Computed values

## CoNi4Si10 (R-3m, #166), -3% uniaxial strain along [0001]
GGA-PBE results
lattice parameter a: 3.861 angstrom
c: 45.50 angstrom
ρ: 4.873 g/cm3
average nearest-neighbor distance: 2.299 angstrom
shortest Ni nearest-neighbour distance: 2.296 angstrom
largest Ni–ligand distance in the first coordination shell: 2.363 angstrom

## GaAs
GFN1-xTB (tight binding) results
remark: without LO-TO splitting
highest-frequency Γ mode without LO–TO splitting: 212 1/cm
lab value: highest zone-centre phonon = 267.5 cm⁻¹ (zone-centre TO phonon)

## AuCu2 (I4/mmm, #139), +1% uniaxial strain along [110], other dimensions held
GGA-PBEsol results
average nearest-neighbor distance: 2.536 angstrom
shortest Cu nearest-neighbour distance: 2.484 angstrom
largest Cu–ligand distance in the first coordination shell: 3.061 angstrom

## K3S2O (P3, #143), +1.6% biaxial strain in the (0001) plane
GGA-PBE results
E(ε) − E(0): 1.443 meV atom⁻¹
mean in-plane stress (negative in compression): 0.599 GPa

## CrI2 (P21), +4.5% biaxial strain in the (010) plane, other dimensions held
r²SCAN+D3(BJ) results
magnetic moment per atom: 0.0 μ_B/atom

## NaLaTi2O6 (Pmm2, #25), at 5 GPa
r2SCAN meta-GGA results
remark: doubtful
m_h* (harmonic average over directions): 1.190 mₑ

## Cr3ReSi4 (R3, #146)
GGA-PBEsol results
remark: doubtful
maximum local spin moment: 0.270 μB

## BaCaZrTiO6 (F-43m, #216), on the lattice of SrCaZrTiO6
HSE06 hybrid DFT results
computed energy band gap: 4.0 eV

## ordered Hg0.5Zn0.5Se (P3m1, #156), +0.8% biaxial strain in the (10-10) plane
Stillinger-Weber (force field) results
E(ε) − E(0): 0.940 meV atom⁻¹
mean in-plane stress (negative in compression): 0.749 GPa

## LuYAl2O6 (Fm-3m, #225), on the lattice of LaYAl2O6
GGA-PBEsol results
electron band mass: 0.46 mₑ

## K5Cr8O16 (P-1, #2)
PBE+U results
enthalpy of formation: -2.2 eV atom⁻¹

## spinel CdIn2O4 (Fd-3m, #227)
RPBE results
computed minimum vertical band gap: 1.036 eV